PBE run on In4AsP3 (P-43m) finished: arithmetic mean of the Voigt and Reuss shear moduli = 29.57 GPa, E_Hill = 75.59 GPa, mixing energy relative to InAs and InP in the F-43m structure = 5.414 meV/atom, estimated Vickers hardness (empirical correlation) = 4.465 GPa, vL (polycrystal) = 4.483 km s⁻¹
PET-OMat-S+D3(BJ) (machine-learned potential) run on Bi4SeS4Te (Cm) finished: arithmetic mean of the Voigt and Reuss shear moduli = 16.96 GPa, E_Hill = 42.91 GPa, highest Γ-point phonon frequency of the simulation cell = 239.4 cm-1, mixing energy relative to Bi₄Se₅Te and Bi₄S₅Te in the C2/m structure = 2.173 meV/atom
SevenNet-0 (machine-learned potential) run on FePd (P63/mmc) finished: arithmetic mean of the Voigt and Reuss shear moduli = 47.26 GPa, E_Hill = 126.4 GPa, elastic modulus C11 = 152.9 GPa, elastic modulus C12 = 87.78 GPa, elastic modulus C13 = 95.14 GPa, elastic modulus C33 = 403.4 GPa
SevenNet-l3i5 (machine-learned potential) run on Cd₄SO₃ (P-43m, #215) finished: arithmetic mean of the Voigt and Reuss shear moduli = 17.17 GPa, E_Hill = 47.99 GPa, highest Γ-point phonon frequency of the simulation cell = 388.2 cm-1, mixing energy relative to CdO and CdS in the F-43m structure = 46.98 meV/atom, νH = 0.398, vL (polycrystal) = 4.178 km s⁻¹
GFN1-xTB (tight binding) run on aluminum indium phosphide Al₃InP₄ (P-43m, #215) finished: arithmetic mean of the Voigt and Reuss shear moduli = 30.55 GPa, E_Hill = 80.04 GPa, mixing energy relative to InP and AlP in the F-43m structure = -132.3 meV/atom, νH = 0.310, estimated Vickers hardness (empirical correlation) = 4.613 GPa, vL (polycrystal) = 6.154 km s⁻¹
MACE-MPA-0 (machine-learned potential) run on CoNi₃HfZrSi₄ (P2, #3) finished: arithmetic mean of the Voigt and Reuss shear moduli = 84.28 GPa, E_Hill = 216.2 GPa, highest Γ-point phonon frequency of the simulation cell = 464.6 cm-1, mixing energy relative to Co₄HfZrSi₄ and Ni₄HfZrSi₄ in the Cmmm structure = 5.684 meV/atom, νH = 0.283, vL (polycrystal) = 6.088 km s⁻¹
PET-OMAD-S (machine-learned potential) run on PbSiGe₂ (I-42d, #122) finished: arithmetic mean of the Voigt and Reuss shear moduli = 26.91 GPa, E_Hill = 69.43 GPa, elastic modulus C11 = 80.39 GPa, elastic modulus C12 = 42.08 GPa, elastic modulus C13 = 42.84 GPa, elastic modulus C33 = 79.55 GPa
SevenNet-0 (machine-learned potential) run on Sc3TiN4 (Pm-3m) finished: arithmetic mean of the Voigt and Reuss shear moduli = 100.4 GPa, E_Hill = 259.2 GPa, highest Γ-point phonon frequency of the simulation cell = 439.2 cm-1, mixing energy relative to TiN and ScN in the Fm-3m structure = 13.50 meV/atom, νH = 0.291, vL (polycrystal) = 8.699 km s⁻¹
MACE-MPA-0 (machine-learned potential) run on scandium gallium oxide ScGaO₃ (C2/m, #12) finished: arithmetic mean of the Voigt and Reuss shear moduli = 68.01 GPa, E_Hill = 177.0 GPa, highest Γ-point phonon frequency of the simulation cell = 686.0 cm-1, νH = 0.301, vL (polycrystal) = 7.329 km s⁻¹, transverse elastic wave velocity in the polycrystal = 3.908 km s⁻¹
r²SCAN run on WP2 (P-6m2) finished: arithmetic mean of the Voigt and Reuss shear moduli = 87.81 GPa, E_Hill = 222.7 GPa, νH = 0.268, vL (polycrystal) = 5.804 km s⁻¹, transverse elastic wave velocity in the polycrystal = 3.266 km s⁻¹, elastic Debye temperature θD = 424.7 K [lab value: WP2 (orthorhombic Cmc2_1, Cmc21): Debye temperature 564 K (single crystal, calorimetric, heat capacity)]
PET-OMAD-S (machine-learned potential) run on CdZn₂SSe₂ (Cm, #8) finished: arithmetic mean of the Voigt and Reuss shear moduli = 24.05 GPa, E_Hill = 63.84 GPa, νH = 0.327, vL (polycrystal) = 4.237 km s⁻¹, transverse elastic wave velocity in the polycrystal = 2.147 km s⁻¹, elastic Debye temperature θD = 252.0 K
PBEsol run on cesium lanthanum cadmium nitride CsLaCdN₂ (Cmc2₁, #36) finished: arithmetic mean of the Voigt and Reuss shear moduli = 23.46 GPa, E_Hill = 61.70 GPa
PBEsol run on Cs2Pt3S4 (Fmmm) finished: arithmetic mean of the Voigt and Reuss shear moduli = 9.72 GPa, E_Hill = 25.78 GPa, νH = 0.326, vL (polycrystal) = 2.347 km s⁻¹, transverse elastic wave velocity in the polycrystal = 1.192 km s⁻¹, elastic Debye temperature θD = 133.6 K
SevenNet-l3i5 (machine-learned potential) run on aluminum scandium gallium oxide Al₂ScGaO₆ (Cm, #8) finished: arithmetic mean of the Voigt and Reuss shear moduli = 42.60 GPa, E_Hill = 116.7 GPa, highest Γ-point phonon frequency of the simulation cell = 775.1 cm-1, νH = 0.369, vL (polycrystal) = 6.934 km s⁻¹, transverse elastic wave velocity in the polycrystal = 3.157 km s⁻¹
PET-OMat-S (machine-learned potential) run on Pb₂TeS (P4/mmm, #123) finished: arithmetic mean of the Voigt and Reuss shear moduli = 22.66 GPa, E_Hill = 58.53 GPa, mixing energy relative to PbS and PbTe in the Fm-3m structure = 76.91 meV/atom, νH = 0.291, vL (polycrystal) = 3.192 km s⁻¹, transverse elastic wave velocity in the polycrystal = 1.732 km s⁻¹
SevenNet-0 (machine-learned potential) run on YInGa₂Al₄O₁₂ (R3, #146) finished: arithmetic mean of the Voigt and Reuss shear moduli = 62.90 GPa, E_Hill = 170.0 GPa, highest Γ-point phonon frequency of the simulation cell = 707.0 cm-1, mixing energy relative to YGaAl₂O₆ and InGaAl₂O₆ in the R32 structure = -2.564 meV/atom, νH = 0.351, vL (polycrystal) = 7.314 km s⁻¹
EAM (force field) run on Fe2Pt8CoNi5 (I-42m) finished: arithmetic mean of the Voigt and Reuss shear moduli = 58.19 GPa, E_Hill = 159.8 GPa, highest Γ-point phonon frequency of the simulation cell = 257.1 cm-1, mixing energy relative to FePt₄Ni₃ and FePt₄Co₃ in the P-4m2 structure = 0.711 meV/atom, νH = 0.373, vL (polycrystal) = 4.171 km s⁻¹
PBEsol+D3(BJ)-ATM run on ilmenite-type sodium niobate finished: arithmetic mean of the Voigt and Reuss shear moduli = 43.04 GPa, E_Hill = 111.4 GPa, elastic modulus C11 = 216.0 GPa, elastic modulus C12 = 108.6 GPa, elastic modulus C13 = 37.29 GPa, elastic modulus C33 = 101.9 GPa
MACE-MPA-0 (machine-learned potential) run on Li₄SiGeO₆ (Cm, #8) finished: arithmetic mean of the Voigt and Reuss shear moduli = 46.55 GPa, E_Hill = 115.7 GPa, highest Γ-point phonon frequency of the simulation cell = 961.6 cm-1, mixing energy relative to Li₂GeO₃ and Li₂SiO₃ in the Cmc21 structure = 1.032 meV/atom
MACE-MPA-0 (machine-learned potential) run on zirconium molybdenum nitride ZrMo₂N₃ (Cmc2₁, #36) finished: arithmetic mean of the Voigt and Reuss shear moduli = 120.4 GPa, E_Hill = 316.3 GPa, νH = 0.314, vL (polycrystal) = 7.366 km s⁻¹, transverse elastic wave velocity in the polycrystal = 3.837 km s⁻¹, elastic Debye temperature θD = 574.6 K
WC run on zirconium tantalum carbide ZrTaC₂ (P4/mmm, #123) finished: arithmetic mean of the Voigt and Reuss shear moduli = 211.0 GPa, E_Hill = 510.3 GPa, νH = 0.209, vL (polycrystal) = 7.423 km s⁻¹, transverse elastic wave velocity in the polycrystal = 4.502 km s⁻¹, elastic Debye temperature θD = 650.4 K
PET-MAD-S 1.6+D3(BJ) (machine-learned potential) run on Sc₄In₂GaAlN₈ (Cm, #8) finished: arithmetic mean of the Voigt and Reuss shear moduli = 135.3 GPa, E_Hill = 336.1 GPa, highest Γ-point phonon frequency of the simulation cell = 711.2 cm-1, mixing energy relative to Sc₄In₃AlN₈ and Sc₄Ga₃AlN₈ in the Cm structure = 6.565 meV/atom, νH = 0.242, vL (polycrystal) = 8.199 km s⁻¹
SevenNet-0 (machine-learned potential) run on tantalum molybdenum nitride TaMoN₂ (P-3m1, #164) finished: arithmetic mean of the Voigt and Reuss shear moduli = 134.1 GPa, E_Hill = 358.5 GPa, elastic modulus C11 = 552.3 GPa, elastic modulus C12 = 291.4 GPa, elastic modulus C13 = 201.4 GPa, elastic modulus C33 = 810.7 GPa
PBEsol run on AlGa3Sb4 (P-43m) finished: arithmetic mean of the Voigt and Reuss shear moduli = 30.58 GPa, E_Hill = 76.92 GPa, mixing energy relative to GaSb and AlSb in the F-43m structure = 3.269 meV/atom, νH = 0.258, estimated Vickers hardness (empirical correlation) = 4.618 GPa, vL (polycrystal) = 4.235 km s⁻¹